DFT results

cadmium sulfide (space group P63mc, #186); DFT-PBE; atomic volume: 25.9 Å^3/atom [measured: CdS (F-43m): volume 24.81 Å³/atom (diffraction)]
TaTiHf2N4 (space group I-4m2, #119); DFT-PBEsol; lowest optical phonon frequency at Γ (imaginary shown as negative): 122.9 cm^-1
zinc-blende ZnO, +2.4% biaxial strain in the (001) plane; Tersoff (force field); atomic volume: 11.9 Å^3/atom [measured: unstrained ZnO (P63mc): volume 11.90 Å³/atom (298 K, diffraction)]
Cd2BaSb2 (space group P-3m1, #164); DFT-PBEsol; atomic volume: 31.5 Å^3/atom
cubic diamond (carbon), at 6 GPa; DFT-PBEsol; polycrystalline shear modulus in the Voigt-Reuss-Hill approximation: 538.1 GPa; Hill Young's modulus EH: 1170 GPa; second-order elastic constant C11: 1099 GPa; second-order elastic constant C12: 159.2 GPa; second-order elastic constant C44: 589.1 GPa [measured: C (Fd-3m) at ambient pressure: shear modulus 534 GPa; C (cubic, Fd-3m) at ambient pressure: C12 125 GPa (single crystal); C (diamond, Fd-3m) at ambient pressure: Young's modulus 1000 GPa (type IIa), C11 1076 GPa (single crystal, 293 K, ultrasonic), C44 576 GPa (single crystal, 298 K, adiabatic)]
AlB2-type zirconium diboride, at 2.5 GPa; DFT-r2SCAN; N(E) within ~0.2 eV of EF: 0.099 states/eV per atom
AlB2-type scandium diboride, +0.8% biaxial strain in the (10-10) plane; DFT-r2SCAN; total EPC strength λ: 0.326; average distance an electron travels between collisions at 300 K: 12.81 nm
zinc-blende ZnS (space group F-43m), at 3 GPa; DFT-PBEsol; lattice thermal conductivity (κxx + κyy + κzz)/3 at 300 K: 45.35 W/(m·K); lattice thermal conductivity (κxx + κyy + κzz)/3 at 300 K with one isotope per element: 54.38 W/(m·K) [measured: ZnS (F-43m) at ambient pressure: thermal conductivity 27 W/(m K) (m-ZnS grade)]
zinc-blende ZnSe (space group F-43m); PET-OMAD-S (machine-learned potential); bulk modulus: 62 GPa [measured: bulk modulus 64.9 GPa (polycrystal, ultrasonic pulse-echo overlap)]
CdCN2 (space group R-3m); DFT (LDA); atomic volume: 12.6 Å^3/atom [measured: volume 13.10 Å³/atom (diffraction)]
2H-silicon carbide (space group P63mc, #186), -2.25% biaxial strain in the (10-10) plane; EDIP (force field); atomic volume: 10.0 Å^3/atom [measured: unstrained SiC (P63mc): volume 10.34 Å³/atom (diffraction)]
B2 ZnAu (space group Pm-3m, #221); DFT-PBEsol; bulk modulus: 143 GPa [measured: bulk modulus 122 GPa (neutron scattering in a pressure cell)]
rock-salt ScS (space group Fm-3m); DFT-r2SCAN; room-temperature resistivity: 34.3 μΩ·cm [measured: resistivity 20 μΩ cm (300 K)]
magnesium germanium nitride (space group P3m1, #156); PBE+D3; atomic volume: 12.2 Å^3/atom
rutile germanium dioxide; DFT-PBEsol; calculated direct band gap: 1.574 eV [measured: band gap 4.6 eV (rutile)]
2H-tin disulfide, +1% biaxial strain in the (0001) plane; PET-OMat-S+D3(BJ) (machine-learned potential) (remark: without LO-TO splitting); top zone-centre optical mode: 329 cm^-1 [measured: unstrained SnS2 (P-3m1): highest zone-centre phonon 339 cm⁻¹ (single crystal, room-temperature far-infrared reflectivity)]